Simulation summary

CrPS4 (C2/m), sheet, 2 layers
functional: HSE03
net moment: 0.50 μB per atom

tetragonal Ca2VTaO6 (P4/mmm, tetragonal)
functional: DFT-r2SCAN
net moment: 0.20 μB per atom

orthorhombic CoFe(010) slab (Cmmm, orthorhombic), 10.1 Å film
functional: DFT-PBE
net moment: 2.23 μB per atom

cubic Ba2RuSnO6 (Fm-3m, cubic)
functional: DFT-PBE
net moment: 0.22 μB per atom

tetragonal RhCo2Pt3(101) slab (P4/mmm, tetragonal), 5.3 Å film
functional: DFT-PBE
net moment: 0.92 μB per atom

Fe4Co (I4/m), (110) surface, 4.5 Å film
functional: BLYP
net moment: 2.62 μB per atom

tetragonal FeCo2Pd(110) slab (P4mm, tetragonal), 3.7 Å film
functional: DFT-PBE
net moment: 1.75 μB per atom

B2 CoTi(110) slab (Pm-3m, cubic), 8.4 Å film
functional: vdW-DF2
net moment: 0.11 μB per atom

CrCl3, sheet
functional: WC
net moment: 0.75 μB per atom

rhombohedral CoPt (R-3m, rhombohedral)
functional: rev-vdW-DF2
net moment: 1.05 μB per atom
observed: CoPt (P4/mmm): saturation moment per atom = 1.2 μB (magnetization)

trigonal CoCl2 (P-3m1, trigonal), sheet, 3 layers
functional: rev-vdW-DF2
net moment: 1.00 μB per atom

monoclinic MnFe2Ni3(001) slab (P2/m, monoclinic), 6.1 Å film
functional: DFT (LDA)
net moment: 1.69 μB per atom

MnZrO3 (R3c)
functional: DFT-PBE
remark: not the ground state
net moment: 1.00 μB per atom

1T-CrTe2
functional: DFT (LDA)
net moment: 0.80 μB per atom
observed: saturation moment per atom = 0.7 μB (magnetisation)

Ti3O5, (001) film, about 10 Å thick, with V for the outermost Ti
functional: DFT-r2SCAN
net moment: 0.38 μB per atom

H2CoO2 (P-3m1)
functional: rev-vdW-DF2
net moment: 0.60 μB per atom

monoclinic Cu4SeSO10 (Cm, monoclinic)
functional: DFT-PBE
net moment: 0.03 μB per atom

orthorhombic LaMnSi2(001) slab (Cmcm, orthorhombic), 4.0 Å film
functional: DFT-PBE
net moment: 0.88 μB per atom

monoclinic CuCrBr4 (P2/m, monoclinic), sheet, 2 layers
functional: vdW-DF2
net moment: 0.50 μB per atom

hexagonal La3VO6 (P-62m, hexagonal)
functional: LDA+U
net moment: 0.20 μB per atom

rhombohedral Bi3Fe3S8 (R-3m, rhombohedral)
functional: DFT-PBE
net moment: 0.92 μB per atom

orthorhombic MoMn(010) slab (Cmmm, orthorhombic), 6.4 Å film
functional: DFT-PBEsol
remark: doubtful
net moment: 0.59 μB per atom

hexagonal Fe6PtNi (P-6m2, hexagonal)
functional: DFT-r2SCAN
net moment: 2.34 μB per atom

trigonal Sr3ZrTiRuO9 (P3m1, trigonal)
functional: HSEsol
net moment: 0.13 μB per atom

Fe6Sn2GeSi3 (P-6m2)
functional: DFT (LDA)
net moment: 0.53 μB per atom

tetragonal TiNbO4 (I-4m2, tetragonal)
functional: HSEsol
net moment: 0.12 μB per atom

cubic CoPtAgAl(110) slab (F-43m, cubic), 6.4 Å film
functional: DFT-PBEsol
remark: doubtful
net moment: 0.32 μB per atom

cubic CsKMnH6(110) slab (F-43m, cubic), 9.0 Å film
functional: DFT-PBEsol
net moment: 0.33 μB per atom

CoPtPdNi (P4mm)
functional: DFT-PBE
net moment: 0.82 μB per atom

FeCo2, (0001) film, about 12 Å thick ({111} on the underlying cubic axes)
functional: DFT (LDA)
net moment: 1.91 μB per atom

trigonal CdMn3Te4(10-10) slab (P-3m1, trigonal), 7.3 Å film
functional: RPBE
remark: not the ground state
net moment: 1.60 μB per atom

cubic Co(001) slab (Fm-3m, cubic), 5.3 Å film
functional: PW91
net moment: 1.80 μB per atom